Computed values

tetragonal NiRhSc2 [P4/mmm] | HSE06 (remark: without LO-TO splitting) | top zone-centre optical mode: 319 cm-1
orthorhombic Ag2CdHfSe2Te2 [Fmm2] | BEEF-vdW (remark: without LO-TO splitting) | top zone-centre optical mode: 213 cm-1
tetragonal Al2SiTi [I4/mmm] | PBEsol (remark: without LO-TO splitting) | top zone-centre optical mode: 389 cm-1
tetragonal HgPd3 [I4/mmm], on the lattice of Pd3In | HSE12s (remark: without LO-TO splitting) | top zone-centre optical mode: 196 cm-1
orthorhombic Mo4TaW3 [Pmmm] | PET-OMat-S (machine-learned potential) (remark: without LO-TO splitting) | top zone-centre optical mode: 256 cm-1
BSe [R-3m] | r²SCAN+D3(BJ) (remark: without LO-TO splitting) | top zone-centre optical mode: 1044 cm-1
CrO2 [Fm-3m], on the lattice of WO2 | LDA (remark: without LO-TO splitting) | top zone-centre optical mode: 484 cm-1; vs experiment: unstrained CrO2 (P42/mnm): highest zone-centre phonon = 682 cm⁻¹ (polarized Raman spectroscopy)
Ni2B [I4/mcm], +2.4% uniaxial strain along [001] | PBEsol (remark: without LO-TO splitting) | top zone-centre optical mode: 498 cm-1
AuPAs [P3m1] | HSE06 (remark: without LO-TO splitting) | top zone-centre optical mode: 304 cm-1
InGa3Al4P8 [R3m] | r2SCAN (remark: without LO-TO splitting) | top zone-centre optical mode: 479 cm-1
trigonal CuW2 [P-3m1] | PBEsol (remark: without LO-TO splitting) | top zone-centre optical mode: 198 cm-1
trigonal S5TeZr3 [P3m1], at 1.5 GPa | rVV10 (remark: without LO-TO splitting) | top zone-centre optical mode: 331 cm-1
wolframite indium orthoniobate, at 4 GPa | HSE06 (remark: without LO-TO splitting) | top zone-centre optical mode: 843 cm-1; vs experiment: InNbO4 (P2/c) at ambient pressure: highest zone-centre phonon = 817 cm⁻¹ (powder, Raman spectroscopy)
orthorhombic PtW5 [Cmmm] | EAM (force field) (remark: doubtful: it relaxed to a cell whose proportions differ from the given one's by over 8%; without LO-TO splitting) | top zone-centre optical mode: 216 cm-1
tetragonal Li2O2Sr [I4_1/amd] | BEEF-vdW (remark: without LO-TO splitting) | top zone-centre optical mode: 775 cm-1
tetragonal Ca2H5Ir [I4mm], on the lattice of Sr2IrH5 | r2SCAN (remark: without LO-TO splitting) | top zone-centre optical mode: 1988 cm-1
tetragonal N2STi2 [I4/mmm] | HSE06 (remark: without LO-TO splitting) | top zone-centre optical mode: 662 cm-1
hexagonal CoSiTi [P-62m] | PET-MAD-S 1.6 (machine-learned potential) (remark: without LO-TO splitting) | top zone-centre optical mode: 440 cm-1
beta′-molybdic oxide | PET-OMAD-S (machine-learned potential) (remark: without LO-TO splitting) | top zone-centre optical mode: 1004 cm-1; vs experiment: MoO3 (orthorhombic alpha, Pnma): highest zone-centre phonon = 994 cm⁻¹ (powder, micro-Raman)
monoclinic Br4CdCl2IrRb [C2], +3.6% biaxial strain in the (100) plane, other dimensions held | PBEsol (remark: without LO-TO splitting) | top zone-centre optical mode: 313 cm-1
tetragonal Hg2P4PbSn [I-4] | PET-OMat-S (machine-learned potential) (remark: without LO-TO splitting) | top zone-centre optical mode: 310 cm-1
tetragonal Ag2BaBr8 [I422], +2% uniaxial strain along [110] | PET-MAD-S 1.6 (machine-learned potential) (remark: doubtful: it relaxed to a cell whose proportions differ from the given one's by over 8%; without LO-TO splitting) | top zone-centre optical mode: 248 cm-1
hexagonal AlB4Ta [P6/mmm] | r2SCAN (remark: without LO-TO splitting) | top zone-centre optical mode: 973 cm-1
trigonal AgIn2Sn2 [P3m1] | PET-OMat-S (machine-learned potential) (remark: doubtful: it relaxed to a cell whose proportions differ from the given one's by over 8%; without LO-TO splitting) | top zone-centre optical mode: 115 cm-1